{"compound": "S2 Zr1(001) slab", "space_group": "Fd-3m, #227", "system": "t_film = 7.7 Å", "method": "r²SCAN", "ionization potential [eV]": 6.00, "experimental value": "S2 Zr1 (P-3m1): ionisation energy = 6.9 eV (single crystal, (001) face, photoemission threshold)"}
{"compound": "Fe1 Ga1 Mn1 Ni1", "space_group": "F-43m, #216", "method": "PBEsol+SOC", "theoretical band gap [eV]": 0.00}
{"compound": "Co1 Fe4 Si1", "system": "film with its surfaces parallel to the (101) planes, ca. 11 Å thick, in the ordered crystal's own setting, outermost Fe sites occupied by Ni", "method": "PBEsol", "magnetic moment [μB/atom]": 1.36}
{"compound": "C1 Ge3 Si3 Sn1", "space_group": "Pmm2, #25", "system": "neutral germanium-on-tin antisite defect, supercell size: 32 atoms", "method": "r²SCAN", "mean outward shift of the defect site's first shell of neighbours [Å]": -0.135, "largest shift of a host atom [Å]": 0.136}
{"compound": "ordered PtS0.5Se1.5", "space_group": "Pm, #6", "method": "LDA", "remark": "doubtful: it includes the strain energy of another functional's geometry", "formation energy [eV/atom]": -0.40}
{"compound": "K2VCl3F", "space_group": "Immm", "method": "r²SCAN", "remark": "not the ground state", "hole mass (harmonic mean over directions) [m_e]": 2.369, "largest spin moment on one atom [μB]": 2.375}
{"compound": "As1 Sb3 Zr5", "space_group": "P63/mcm, #193", "method": "optPBE-vdW", "density of states within about 0.4 eV of the Fermi level [states/eV per atom]": 0.576}
{"compound": "double perovskite Ca2CrSbO6", "method": "PBEsol", "magnetic moment [μB/atom]": 0.30, "experimental value": "saturation moment per atom = 0.235 μB (polycrystal, 2 K, magnetization)"}
{"compound": "K2ScTlI6", "space_group": "R3", "system": "Se substituting for I (site 2 of 2), 1 in 24", "method": "PBEsol", "substitution energy [eV]": 1.78}
{"compound": "Br4 Cs1 Cu2 Li1(100) slab", "space_group": "I222, #23", "system": "t_film = 9.8 Å", "method": "PBEsol", "electron affinity [eV]": 2.80}
{"compound": "Pd1 Ta3(100) slab", "space_group": "Cmmm, #65", "system": "t_film = 8.6 Å", "method": "PBEsol", "surface energy [J/m2]": 2.83}
{"compound": "Al2 Ca1 Zn2", "system": "film with its surfaces parallel to the (100) planes, around 8 angstroms thick, outermost aluminum swapped out for silicon", "method": "PBEsol", "mean distance to the nearest neighbour [Å]": 2.642, "height between the outermost atoms [Å]": 6.462, "distance from a replaced site to the nearest atom of the rest of the film [Å]": 2.501}
{"compound": "O4 Sn3", "space_group": "P21/c, #14", "method": "mTASK", "theoretical widest gap near the Fermi level [eV]": 2.887, "theoretical gap between filled and empty levels [eV]": 2.887, "experimental value": "O4 Sn3 (P21/c): band gap = 2.61 eV (nanostructure, diffuse reflectance)"}
{"compound": "I3 Pu1", "space_group": "Cmcm, #63", "system": "2D slab, 1L", "method": "PET-OMat-S (machine-learned potential)", "remark": "doubtful: it includes the strain energy of another functional's geometry", "formation energy [eV/atom]": -1.28}
{"compound": "Ba2 Bi1 O6 Ta1", "space_group": "C2/m, #12", "system": "hydrogen-for-oxygen substitution (4-fold site), 1 in every 18 substituted", "method": "r²SCAN+D3(BJ)", "net spin moment of the cell [μB]": 1, "largest spin moment on one atom [μB]": 0.178}
{"compound": "ordered Mg0.2Zn0.8O", "space_group": "Immm, #71", "method": "BLYP", "remark": "doubtful", "hole mass (harmonic mean over directions) [m_e]": 1.058}
{"compound": "Ru2SbAsS2", "space_group": "P21", "method": "r²SCAN", "hole mass (harmonic mean over directions) [m_e]": 0.946, "energy of mixing from RuAsS and RuSbS in the P21 structure [meV/atom]": 7.815}
{"compound": "Al1 Mo4 S8(001) slab", "space_group": "I-4m2, #119", "system": "t_film = 4.8 Å", "method": "r²SCAN", "surface energy [J/m2]": 0.49}
{"compound": "InAl2As3", "space_group": "P3m1", "system": "neutral As vacancy (site 3 of 6), 36-atom cell, from the pure elements", "method": "HSE06", "remark": "doubtful: it includes the strain energy of another functional's geometry", "formation energy [eV]": 4.71}
{"compound": "Au1 Ni1 Pd2", "space_group": "P4/mmm, #123", "system": "silver-for-gold substitution, with 25% silver", "method": "WC", "density of states within about 0.4 eV of the Fermi level [states/eV per atom]": 1.086, "spin polarisation near the Fermi level [%]": -57.00, "net spin moment of the cell [μB]": 5.615, "largest spin moment on one atom [μB]": 0.910}
{"compound": "Ca1 Hf1 S3(100) slab", "space_group": "Pnma, #62", "system": "t_film = 10.4 Å", "method": "HSE06", "ionization potential [eV]": 6.73}
{"compound": "SrLaAuGe", "space_group": "F-43m", "system": "Sb substituting for Ge, 1 in 8", "method": "HISS", "density of states within about 0.4 eV of the Fermi level [states/eV per atom]": 0.356}
{"compound": "Au2 La3 Rh7", "space_group": "C2/m, #12", "system": "neutral lanthanum-on-gold antisite defect, supercell size: 36 atoms", "method": "r²SCAN", "mean outward shift of the defect site's first shell of neighbours [Å]": 0.086, "largest shift of a host atom [Å]": 0.287}
{"compound": "MgIr2In", "space_group": "Fm-3m", "system": "neutral Mg-on-In antisite, 32-atom cell, from the pure elements", "method": "HSE06", "remark": "doubtful: it includes the strain energy of another functional's geometry", "formation energy [eV]": 0.14}
{"compound": "Ca2 Mg1 Ni4 Sb3", "space_group": "P-4m2, #115", "method": "HSE06", "density of states within about 0.4 eV of the Fermi level [states/eV per atom]": 0.358}
{"compound": "Ni6ZnAl8", "space_group": "R-3", "system": "Cd substituting for Al (11-fold site), 1 in 16", "method": "r²SCAN", "substitution energy [eV]": 1.56}
{"compound": "Al3 Co3 Cu1 Ru1", "space_group": "P4mm, #99", "system": "zinc-for-aluminum substitution (next to 8 Al, 4 Co, 1 Cu and 1 Ru), 1 in every 12 substituted", "method": "HSE06", "density of states within about 0.4 eV of the Fermi level [states/eV per atom]": 0.310, "spin polarisation near the Fermi level [%]": -20.67, "net spin moment of the cell [μB]": 19.69, "largest spin moment on one atom [μB]": 2.175}
{"compound": "Ag4 Cu1(110) slab", "space_group": "P4/mmm, #123", "system": "t_film = 8.1 Å", "method": "HSE06", "remark": "doubtful", "density of states within about 0.2 eV of the Fermi level [states/eV per atom]": 0.228}
{"compound": "FeCo3Al2", "space_group": "P4/mmm", "system": "neutral Fe vacancy, 24-atom cell", "method": "r²SCAN", "density of states within about 0.4 eV of the Fermi level [states/eV per atom]": 0.537, "spin polarisation near the Fermi level [%]": -44.09, "net spin moment of the cell [μB]": 16.16, "largest spin moment on one atom [μB]": 3.031}
{"compound": "Cd2 Mg1 Se3(110) slab", "space_group": "C2/m, #12", "system": "t_film = 11.2 Å", "method": "mTASK", "ionization potential [eV]": 4.92}
{"compound": "PtCu5", "space_group": "Cm", "method": "r²SCAN", "density of states within about 0.4 eV of the Fermi level [states/eV per atom]": 0.362}
{"compound": "Mg2 Pt1 Sn1(0001) slab", "space_group": "P63/mmc, #194", "system": "t_film = 8.4 Å", "method": "HSE06", "work function [eV]": 2.65}